[r2SCAN+D3(BJ)] tetragonal LiOH (anhydrous lithium hydroxide) [P4/nmm]: lattice constant a = 3.486 Å, density = 1.590 g/cm³, mean distance to the nearest neighbour = 1.285 Å, mean spacing of the layers = 4.115 Å; vs lab value: a = 3.56, c = 4.34 Å (tetragonal), density 1.5 g/cm³ (298 K)
[DFT-r2SCAN] trigonal SnSi4C5 [P3m1]: lattice constant a = 3.176 Å, lattice constant c = 13.07 Å
[PBE+D3(BJ)] trigonal In2Ga2SSe3 [P3m1]: lattice constant a = 3.852 Å, lattice constant c = 16.36 Å
[DFT-PBEsol] orthorhombic SnGeO4 [Cmmm]: lattice constant a = 6.451 Å, lattice constant b = 6.562 Å, lattice constant c = 3.058 Å, density = 6.551 g/cm³, mean distance to the nearest neighbour = 1.929 Å, shortest distance between two atoms = 1.884 Å
[DFT-PBE] rhombohedral Cs2Tl2Cl3F3 [R3m], Pb substituting for Tl (site 1 of 2), on 1 of 6 sublattice sites: lattice constant a = 7.441 Å, lattice constant c = 18.34 Å, mean distance from the doped site to its 3 nearest neighbours = 2.670 Å, change in volume per atom = 0.246 %
[DFT-PBEsol] monoclinic Pb2WO5 [C2/m]: lattice constant a = 14.16 Å, lattice constant b = 5.812 Å, lattice constant c = 7.337 Å, β of the conventional cell = 112.7 °; vs lab value: a = 14.213, b = 5.801, c = 7.348 Å (single crystal, 297 K, single-crystal X-ray diffraction, on the paper's own axes)
[rVV10] rhombohedral GeSb2S4 [R3m]: lattice constant a = 3.926 Å, lattice constant c = 38.20 Å
[DFT-PBEsol] monoclinic Ti3VO8 [C2/m]: lattice constant a = 9.156 Å, lattice constant b = 5.826 Å, lattice constant c = 4.577 Å, density = 4.387 g/cm³, mean distance to the nearest neighbour = 1.921 Å, β of the conventional cell = 90.28 °
[DFT (LDA)] orthorhombic TaNb2C3 [Immm], Bi substituting for Ta, in-plane biaxial strain of +2%, (001) orientation (pseudocubic {110}), 1-in-5 substitution: lattice constant a = 3.190 Å, lattice constant b = 4.510 Å, lattice constant c = 9.405 Å, mean distance from the doped site to its 6 nearest neighbours = 2.338 Å, change in volume per atom = 1.398 %
[DFT-PBEsol] Si (elemental silicon): lattice constant a = 5.440 Å; vs lab value: a = 5.43 Å (diamond, 300 K)
[DFT-PBE] trigonal Mg2Cd4S5Se [P3m1]: lattice constant a = 4.183 Å, lattice constant c = 20.34 Å
[DFT-r2SCAN] cubic RbCaF3 (rubidium calcium trifluoride) [Pm-3m]: lattice constant a = 4.450 Å; vs lab value: a = 4.452 Å
[DFT-PBEsol] rhombohedral GeSiCSn [R3m], Bi substituting for Sn, on 1 of 7 sublattice sites: lattice constant a = 3.757 Å, lattice constant c = 18.38 Å, mean distance from the doped site to its 3 nearest neighbours = 2.464 Å, change in volume per atom = 1.895 %
[DFT-PBEsol] rhombohedral ScGaN2 [R-3m]: lattice constant a = 3.106 Å, lattice constant c = 14.75 Å
[DFT-PBEsol] orthorhombic Ta2W3Mo2 [Fmm2]: lattice constant a = 3.169 Å, lattice constant b = 4.512 Å, lattice constant c = 31.37 Å
[DFT-PBEsol] hexagonal EuAu5 [P6/mmm]: lattice constant a = 5.524 Å, lattice constant c = 4.605 Å, density = 15.51 g/cm³, mean distance to the nearest neighbour = 2.846 Å, mean distance from Au to its 6 nearest neighbours = 2.785 Å; vs lab value: a = 5.576, c = 4.575 Å (diffraction)
[DFT-r2SCAN] orthorhombic Ta3WMo2 [Amm2]: lattice constant a = 3.204 Å, lattice constant b = 4.639 Å, lattice constant c = 13.51 Å
[DFT (LDA)] TiVO4 [Pmn21], Cl substituting for O (next to 1 Ti and 2 V), 6.25% Cl: lattice constant a = 2.856 Å, lattice constant b = 9.279 Å, lattice constant c = 4.659 Å, mean distance from the doped site to its 3 nearest neighbours = 2.330 Å, change in volume per atom = 4.936 %
[DFT-PBEsol] orthorhombic NbTi3C4 [Pmmm], B substituting for C (site 2 of 3), doped with 6.25% boron: lattice constant a = 3.076 Å, lattice constant b = 4.346 Å, lattice constant c = 6.143 Å, mean distance from the doped site to its 6 nearest neighbours = 2.206 Å, change in volume per atom = 0.624 %
[DFT-PBE] monoclinic Cd5SeTe4 [Cm], Sb substituting for Te (site 3 of 4), on 1 of 12 sublattice sites: lattice constant a = 15.33 Å, lattice constant b = 4.603 Å, lattice constant c = 11.32 Å, mean distance from the doped site to its 4 nearest neighbours = 2.785 Å, change in volume per atom = -0.177 %
[DFT-PBEsol] tetragonal In2AlGaSb4 [I-42m]: lattice constant a = 6.331 Å, lattice constant c = 12.64 Å
[r2SCAN+D3(BJ)] monoclinic SnPtSe4 [P2/m], Zr substituting for Sn, on 1 of 4 sublattice sites: lattice constant a = 5.857 Å, lattice constant b = 3.775 Å, lattice constant c = 6.435 Å, mean distance from the doped site to its 6 nearest neighbours = 2.702 Å, change in volume per atom = 0.270 %
[DFT-PBEsol] GeSi5C6 [P3m1]: lattice constant a = 3.109 Å, lattice constant c = 15.27 Å
[DFT-PBEsol] 2H-aluminium phosphide: lattice constant a = 3.862 Å, lattice constant c = 6.339 Å, density = 2.351 g/cm³, mean distance to the nearest neighbour = 2.367 Å, mean distance from P to its 4 nearest neighbours = 2.369 Å; vs lab value: AlP (F-43m): density 2.38 g/cm³ (298 K)